With PBEsol+D3(BJ), we obtain for monoclinic NaMg₄LaBi₄ in P2/m a hole effective mass mh* harmonically averaged over directions of 0.167 m₀.
Calculations on hexagonal HgO (+0.75% uniaxial strain parallel to [11̄00]) with r2SCAN+D3(BJ)-ATM yield a V/N of 16 Å³ per atom. In the lab, unstrained HgO (Imm2) shows a volume of 16.13 Å³/atom (diffraction).